orthorhombic perovskite CaIrO₃ / r2SCAN+DMFT at 600 K, paramagnetic / DMFT mass enhancement: 1.49 / γ_DMFT per f.u.: 16.8 mJ/(mol K²) / instantaneous local moment from dynamical mean-field theory: 1.341 Bohr magnetons / DMFT persistent local moment: 0.39 Bohr magnetons / DMFT spectral gap in the paramagnetic state: 0.0 eV; vs measured: CaIrO3 (post-perovskite, Cmcm): band gap = 0.34 eV (resistivity)
Sc₂TiN₃ in C2/m / PBEsol+DMFT at 600 K, paramagnetic / DMFT mass enhancement: 1.10 / γ_DMFT per f.u.: 3.5 mJ/(mol K²) / instantaneous local moment from dynamical mean-field theory: 1.358 Bohr magnetons / DMFT persistent local moment: 0.08 Bohr magnetons / DMFT spectral gap in the paramagnetic state: 0.0 eV